We ran DFT (PBEsol) on the neutral cadmium vacancy (next to 2 Cl and 4 O) in Cd5B3O9Cl [Cm, no. 8] (36-atom supercell) and found that its calculated max. energy gap near EF is 2.079 eV and its calculated energy gap between occupied and unoccupied states is 0.000 eV.

When a neutral interstitial lithium atom in Ba2MgF6 [P-3m1, no. 164] (27-atom supercell) is calculated with DFT (LDA), the calculated max. energy gap near EF is 7.344 eV and the calculated energy gap between occupied and unoccupied states is 0.000 eV.

We ran DFT (PBEsol) on GaAl3As4 [P3m1, no. 156] and found that its calculated max. energy gap near EF is 1.035 eV and its calculated energy gap between occupied and unoccupied states is 1.035 eV. Experiment gives Ga0.25Al0.75As (alloy, F-43m) a band gap of 2.0 eV (300 K, indirect, Schottky barrier photoresponse).

When the neutral oxygen vacancy (site 4 of 4) in monoclinic potassium lutetium tungstate (24-atom supercell) is calculated with hybrid DFT (HSE06), the calculated max. energy gap near EF is 3.380 eV and the calculated energy gap between occupied and unoccupied states is 1.417 eV.

We ran DFT (PBEsol) on Ge11Si5 [Cm, no. 8] and found that its calculated max. energy gap near EF is 0.362 eV and its calculated energy gap between occupied and unoccupied states is 0.362 eV.

When an oxygen atom occupying a fluorine lattice site (3-fold site) in Rb3LuF6 [C2/m, no. 12] (1-in-18 replacement) is calculated with hybrid DFT (HSE06), the calculated max. energy gap near EF is 3.517 eV, the calculated energy gap between occupied and unoccupied states is 3.517 eV, the cell spin magnetic moment is 1 Bohr magnetons and the largest atomic spin magnetic moment is 0.893 Bohr magnetons.

When a neutral mercury self-interstitial in CsHgAlF6 [P312, no. 149] (27-atom supercell) is calculated with DFT (PBEsol), the calculated max. energy gap near EF is 2.407 eV and the calculated energy gap between occupied and unoccupied states is 2.407 eV.

We ran r2SCAN+rVV10 on N substituting for S (site 2 of 4) in MnSb2S4 [P-1] (1 in 16) (remark: not the ground state; doubtful: the cells may differ in a second way, such as a distortion that only some of them made, so their differences needn't come from the stated change) and found that its calculated max. energy gap near EF is 0.521 eV and its calculated energy gap between occupied and unoccupied states is 0.000 eV. Experimentally, undoped MnSb2S4 (phase not stated) has a band gap of 1.0 eV (600 to 750 K, thermal gap, electrical conductivity).

When a copper atom occupying a tin lattice site in columbite-type tin dioxide (1-in-16 replacement) is calculated with HISS, the calculated max. energy gap near EF is 1.586 eV, the calculated energy gap between occupied and unoccupied states is 1.586 eV, the cell spin magnetic moment is 1 Bohr magnetons and the largest atomic spin magnetic moment is 0.571 Bohr magnetons. In the lab, SnO2 (Pbcn) shows a band gap of 3.74 eV (film, optical transmission).

We ran DFT (PBEsol) on a germanium atom occupying a gallium lattice site (site 2 of 4) in CdGa4P4S [Cm, no. 8] (1-in-12 replacement) and found that its calculated max. energy gap near EF is 1.150 eV and its calculated energy gap between occupied and unoccupied states is 0.000 eV.

We ran r2SCAN+D4 on Bi substituting for Mg in MgAu2F8 [P21/c] (1 in 4) and found that its calculated max. energy gap near EF is 1.185 eV and its calculated energy gap between occupied and unoccupied states is 0.852 eV.

When the neutral sulfur vacancy (site 3 of 3) in Cd8S3Se5 [P3m1, no. 156] (48-atom supercell) is calculated with hybrid DFT (HSE06), the calculated max. energy gap near EF is 1.614 eV and the calculated energy gap between occupied and unoccupied states is 1.614 eV.

When a bismuth atom occupying a tellurium lattice site (site 2 of 3) in Cd5ZnSe3Te3 [P3m1, no. 156] (1-in-9 replacement) is calculated with r2SCANh (remark: doubtful: a missing or small moment may come from starting with too little spin, or none), the calculated max. energy gap near EF is 0.725 eV, the calculated energy gap between occupied and unoccupied states is 0.000 eV, the cell spin magnetic moment is 0.000 Bohr magnetons and the largest atomic spin magnetic moment is 0.000 Bohr magnetons.

When CdZn3S2Te2 [Pm, no. 6] is calculated with hybrid DFT (HSE06), the calculated max. energy gap near EF is 1.323 eV and the calculated energy gap between occupied and unoccupied states is 1.323 eV.

When tetragonal barium tungstate is calculated with hybrid DFT (HSE06), the calculated max. energy gap near EF is 6.275 eV and the calculated energy gap between occupied and unoccupied states is 6.275 eV.

When an aluminum atom occupying a lead lattice site (site 1 of 2) in KNaPb2Br6 [R3, no. 146] (1-in-6 replacement) is calculated with hybrid DFT (HSE06), the calculated max. energy gap near EF is 2.134 eV, the calculated energy gap between occupied and unoccupied states is 0.439 eV, the cell spin magnetic moment is 1 Bohr magnetons and the largest atomic spin magnetic moment is 0.358 Bohr magnetons.

When a germanium atom occupying a phosphorus lattice site in Zn4P6N12O [I-43m, no. 217] (1-in-12 replacement) is calculated with DD-r2SCANH, the calculated max. energy gap near EF is 4.398 eV, the calculated energy gap between occupied and unoccupied states is 0.000 eV, the cell spin magnetic moment is 1 Bohr magnetons and the largest atomic spin magnetic moment is 0.106 Bohr magnetons.

We ran HSE06+D3(BJ) on GeSbF5 [P1, no. 1] and found that its calculated max. energy gap near EF is 5.608 eV and its calculated energy gap between occupied and unoccupied states is 5.608 eV.

When a nickel atom occupying a zinc lattice site (site 2 of 2) in MgZn4O5 [Immm, no. 71] (1-in-20 replacement) is calculated with LC-ωPBE, the calculated max. energy gap near EF is 8.562 eV, the calculated energy gap between occupied and unoccupied states is 8.562 eV, the cell spin magnetic moment is 2 Bohr magnetons and the largest atomic spin magnetic moment is 1.729 Bohr magnetons. In experiments on Mg0.2Zn0.8O (wurtzite, P63mc), the band gap is 3.58 eV (film, 300 K, UV-Vis transmittance and reflectance).

When a carbon atom occupying a nitrogen lattice site (site 5 of 5) in Sc5Al3N8 [Pmmm, no. 47] (dopant: C, 3.12%) is calculated with DFT (PBEsol), the calculated max. energy gap near EF is 0.208 eV and the calculated energy gap between occupied and unoccupied states is 0.000 eV.

We ran WC on the neutral strontium vacancy in SrZnBiH [P3m1, no. 156] (36-atom supercell) and found that its calculated max. energy gap near EF is 0.413 eV and its calculated energy gap between occupied and unoccupied states is 0.000 eV.

We ran M05-2X on a neutral sulfur self-interstitial in BaZnS2O8 [P-3, no. 147] (36-atom supercell) and found that its calculated max. energy gap near EF is 8.154 eV and its calculated energy gap between occupied and unoccupied states is 8.154 eV.

We ran hybrid DFT (HSE06) on K3BP2 [C2/c, no. 15] and found that its calculated max. energy gap near EF is 2.353 eV and its calculated energy gap between occupied and unoccupied states is 2.353 eV.

When a tin atom occupying an aluminum lattice site (next to 4 As) in Ga5Al2P3As4 [P1, no. 1] (1-in-4 replacement) is calculated with PBEsol+D3(BJ), the calculated max. energy gap near EF is 0.958 eV and the calculated energy gap between occupied and unoccupied states is 0.000 eV.

When a neutral O vacancy (site 8 of 8) in Mg3Ga2GeO8 [Cm] (28-atom cell) is calculated with DFT (PBEsol), the calculated max. energy gap near EF is 1.091 eV and the calculated energy gap between occupied and unoccupied states is 0.206 eV.

When RbBr4 [P1, no. 1] is calculated with hybrid DFT (HSE06) (remark: doubtful: this method may have relaxed the cell to another structure than the given one), the calculated max. energy gap near EF is 3.310 eV and the calculated energy gap between occupied and unoccupied states is 3.310 eV.

When a germanium atom occupying a silicon lattice site (site 1 of 2) in δ′-strontium metasilicate (1-in-8 replacement) is calculated with optB88-vdW, the calculated max. energy gap near EF is 4.550 eV and the calculated energy gap between occupied and unoccupied states is 4.550 eV.

We ran hybrid DFT (HSE06) on a zinc atom occupying a cadmium lattice site (next to 3 S and 3 Se) in PbCd4S3Se2 [C2/m, no. 12] (1-in-12 replacement) and found that its calculated max. energy gap near EF is 1.175 eV and its calculated energy gap between occupied and unoccupied states is 1.175 eV.

We ran SCAN0 on Ta substituting for Bi in MgBi2O6 [P42/mnm] (1 in 8) and found that its calculated max. energy gap near EF is 2.268 eV and its calculated energy gap between occupied and unoccupied states is 2.268 eV. In experiments on undoped MgBi2O6 (P42/mnm), the optical gap is 1.8 eV (diffuse reflectance).

We ran sX-LDA on Cu2CoCrO4 [C2/m, no. 12] and found that its calculated max. energy gap near EF is 3.434 eV, its calculated energy gap between occupied and unoccupied states is 3.434 eV and its largest atomic spin magnetic moment is 3.080 Bohr magnetons.

When TeS [P212121, no. 19] is calculated with HSE06+D3(BJ), the calculated max. energy gap near EF is 1.509 eV and the calculated energy gap between occupied and unoccupied states is 1.509 eV.

When chalcopyrite copper aluminum diselenide is calculated with DD-r2SCANH, the calculated max. energy gap near EF is 2.498 eV and the calculated energy gap between occupied and unoccupied states is 2.498 eV. Measurements on CuAlSe2 (I-42d) find a band gap of 2.7 eV.